Calculated properties

* SrNi2Si2N (I4/mmm), +3% uniaxial strain along [100]: r²SCAN lattice constant c 11.73 Å, density 5.203 g/cm³, mean distance to the nearest neighbour 2.073 Å, shortest distance from N to its first shell of neighbours 1.726 Å, longest distance from N to its first shell of neighbours 1.726 Å, mean transverse strain -0.821 %
* Al5NP3As (R3m): r²SCAN (remark: doubtful) lattice constant c 46.19 Å
* RbKMgO2 (I4mm): r²SCAN (remark: doubtful) lattice constant c 14.16 Å
* tetragonal Pd₃Au (I4/mmm), ε_biax = -2.25% in the (100) plane: r²SCAN lattice constant c 7.742 Å, density 13.91 g/cm³, mean distance to the nearest neighbour 2.733 Å, shortest distance from Au to its first shell of neighbours 2.748 Å, longest distance from Au to its first shell of neighbours 2.824 Å, strain normal to the (100) plane 3.715 %
* rhombohedral NaZnSeH (R3̄m), ε_biax = +1.5% in the (112̄0) plane: r²SCAN lattice constant c 32.79 Å, density 3.747 g/cm³, mean distance to the nearest neighbour 2.112 Å, shortest distance from Se to its first shell of neighbours 2.485 Å, longest distance from Se to its first shell of neighbours 2.500 Å, strain normal to the (11-20) plane -0.819 %
* tetragonal Ga₂S₂Te (I4₁md), +3% axial strain in the [100] direction: r²SCAN lattice constant c 10.16 Å, density 4.141 g/cm³, mean distance to the nearest neighbour 2.354 Å, shortest distance from Te to its first shell of neighbours 2.561 Å, longest distance from Te to its first shell of neighbours 2.585 Å, mean transverse strain -0.535 %
* Sr4Te3 (R-3m), -2% uniaxial strain along [11-20]: r²SCAN lattice constant c 46.25 Å, density 4.237 g/cm³, mean distance to the nearest neighbour 3.320 Å, shortest distance from Te to its first shell of neighbours 3.313 Å, longest distance from Te to its first shell of neighbours 3.350 Å, mean transverse strain 0.511 %
* rhombohedral ZnSiN₂ (R3m), ε_biax = -0.5% in the (101̄0) plane: r2SCAN+D3(BJ) lattice constant c 15.42 Å, density 4.898 g/cm³, mean distance to the nearest neighbour 1.766 Å, shortest distance from Si to its first shell of neighbours 1.638 Å, longest distance from Si to its first shell of neighbours 1.638 Å, strain normal to the (10-10) plane 0.356 %
* NbRh (P4/mmm), +1.6% biaxial strain in the (100) plane: r²SCAN lattice constant c 3.912 Å, density 10.20 g/cm³, mean distance to the nearest neighbour 2.811 Å, shortest distance from Rh to its first shell of neighbours 2.811 Å, longest distance from Rh to its first shell of neighbours 2.895 Å, strain normal to the (100) plane -1.195 %; vs lab value: unstrained NbRh (P4/mmm): a = 2.842, c = 3.809 Å (diffraction)
* tetragonal LaEr₂In (P4/mmm): GGA-PBEsol (remark: doubtful: the run may have ended in a false, metastable or unconverged electronic or spin state) lattice constant c 9.305 Å
* tetragonal AgCuAl₂Te₄ (I4̄), ε_biax = +3% in the (100) plane: r²SCAN lattice constant c 12.48 Å, density 5.148 g/cm³, mean distance to the nearest neighbour 2.652 Å, shortest distance from Te to its first shell of neighbours 2.619 Å, longest distance from Te to its first shell of neighbours 2.794 Å, strain normal to the (100) plane -3.606 %
* tetragonal Rh₆CuNiAl₄ (I4/mmm), ε_biax = -0.75% in the (100) plane: r²SCAN lattice constant c 17.58 Å, density 9.111 g/cm³, mean distance to the nearest neighbour 2.529 Å, shortest distance from Cu to its first shell of neighbours 2.549 Å, longest distance from Cu to its first shell of neighbours 2.965 Å, strain normal to the (100) plane 0.554 %
* chalcopyrite AgInS₂ (I4̄2d), +2% axial strain in the [100] direction: HSE lattice constant c 11.25 Å, density 4.782 g/cm³, mean distance to the nearest neighbour 2.504 Å, shortest distance from S to its first shell of neighbours 2.477 Å, longest distance from S to its first shell of neighbours 2.590 Å, mean transverse strain -0.829 %; vs lab value: unstrained AgInS2 (chalcopyrite, I-42d): density = 4.97 g/cm³; unstrained AgInS2 (chalcopyrite, L.T., I-42d): a = 5.828, c = 11.19 Å (298 K)
* tetragonal LaPt₂As₂ (I4/mmm): r²SCAN (remark: doubtful: two programs disagree under PBEsol) lattice constant c 9.583 Å
* orthorhombic V₂O₅ (Pmmn), ε_biax = +3% in the (100) plane: r²SCAN (remark: doubtful: two programs disagree under PBEsol) lattice constant c 4.508 Å, shortest distance from V to its first shell of neighbours 1.572 Å; vs lab value: V2O5 (alpha, orthorhombic layered, Pmmn): a = 11.512, b = 4.371, c = 3.564 Å (Pmnm setting, X-ray diffraction, on the paper's own axes)
* V3Cr2 (Fmmm): r²SCAN lattice constant c 14.58 Å, density 6.896 g/cm³, mean distance from Cr to its 8 nearest neighbours 2.505 Å
* 10H-SiC (P3m1), ε_biax = -0.5% in the (101̄0) plane: r²SCAN lattice constant c 25.06 Å, density 3.249 g/cm³, mean distance to the nearest neighbour 1.879 Å, shortest distance from Si to its first shell of neighbours 1.878 Å, longest distance from Si to its first shell of neighbours 1.886 Å, strain normal to the (10-10) plane 0.154 %; vs lab value: unstrained SiC (10H, P3m1): a = 3.08, c = 25.18 Å; unstrained SiC (moissanite (hexagonal), P63mc): density = 3.2 g/cm³
* tetragonal ZnMoO₄ (I4₁/a): r²SCAN (remark: doubtful: two programs disagree under PBEsol) lattice constant c 11.76 Å
* rhombohedral TiNiSi₄ (R3̄m), -0.75% axial strain in the [112̄0] direction: r²SCAN lattice constant c 22.72 Å, density 4.160 g/cm³, mean distance to the nearest neighbour 2.353 Å, shortest distance from Si to its first shell of neighbours 2.275 Å, longest distance from Si to its first shell of neighbours 2.986 Å, mean transverse strain 0.211 %
* tetragonal Mn₃Co₄Ge (I4/mmm), ε_biax = +0.8% in the (100) plane: r²SCAN lattice constant c 11.49 Å, density 8.457 g/cm³, mean distance to the nearest neighbour 2.457 Å, shortest distance from Co to its first shell of neighbours 2.451 Å, longest distance from Co to its first shell of neighbours 2.486 Å, strain normal to the (100) plane -0.504 %
* SrCa2LaNi (P4/mmm), -0.75% biaxial strain in the (100) plane: r²SCAN lattice constant c 5.289 Å, density 3.362 g/cm³, mean distance to the nearest neighbour 3.011 Å, shortest distance from Sr to its first shell of neighbours 3.927 Å, longest distance from Sr to its first shell of neighbours 4.131 Å, strain normal to the (100) plane 0.475 %
* trigonal Lu₂O₂Te (P3̄m1), ε_biax = +1% in the (101̄0) plane: HSE lattice constant c 7.157 Å, density 9.310 g/cm³, mean distance to the nearest neighbour 2.405 Å, shortest distance from Lu to its first shell of neighbours 2.230 Å, longest distance from Lu to its first shell of neighbours 2.281 Å, strain normal to the (10-10) plane -0.725 %
* Ga4CO4 (I-4), +0.5% uniaxial strain along [110]: r²SCAN lattice constant c 4.634 Å, density 5.063 g/cm³, mean distance to the nearest neighbour 1.884 Å, shortest distance from O to its first shell of neighbours 1.878 Å, longest distance from O to its first shell of neighbours 1.921 Å, mean transverse strain -0.150 %
* tetragonal TiMoCu (P4/nmm), ε_biax = -1.5% in the (100) plane: r²SCAN lattice constant c 8.696 Å, density 8.075 g/cm³, mean distance to the nearest neighbour 2.611 Å, shortest distance from Ti to its first shell of neighbours 2.613 Å, longest distance from Ti to its first shell of neighbours 2.724 Å, strain normal to the (100) plane 1.234 %